When Cr5O12 (R-3) is calculated with r2SCAN+U, the volume per atom is 14.6 Å3/atom.
When Mg8TiHg6Zn (Pmm2) is calculated with r2SCAN, the volume per atom is 19.9 Å3/atom.
We ran r2SCAN on Pt11Ge6 (C222) and found that its volume per atom is 17.3 Å3/atom.
We ran r2SCAN on Sc7PtSb3Te3 (R3) and found that its volume per atom is 25.0 Å3/atom.
We ran r2SCAN+rVV10 on InAlSe2 (C2/c) and found that its volume per atom is 27.8 Å3/atom.
We ran r2SCAN on CuAg3Au3Ga2 (P-62m) and found that its volume per atom is 16.4 Å3/atom.
When Mg2Pd5Hg5Te2 (Cmcm) is calculated with r2SCAN, the volume per atom is 20.1 Å3/atom.
When Ra2ZnTeO6 (P-3m1) is calculated with r2SCAN, the volume per atom is 14.6 Å3/atom.
When LuPaO4 (R-3m) is calculated with HSE06, the volume per atom is 12.6 Å3/atom.
We ran HSE06 on Ca2Hf3O8 (P-1) and found that its volume per atom is 13.2 Å3/atom.
We ran r2SCAN on La2Si2O7 (P-1) and found that its volume per atom is 13.7 Å3/atom. In the lab, La2Si2O7 (P41) shows a volume of 13.14 Å³/atom (diffraction).
When AcAs (P63/mmc) is calculated with r2SCAN, the volume per atom is 34.1 Å3/atom.